Calculated properties

HSE06 hybrid DFT run on scheelite-type calcium molybdenum oxide finished: computed least direct gap = 4.88 eV, computed band gap with spin-orbit coupling = 4.88 eV [expt.: band gap 3.87 eV (powder, optical band gap)]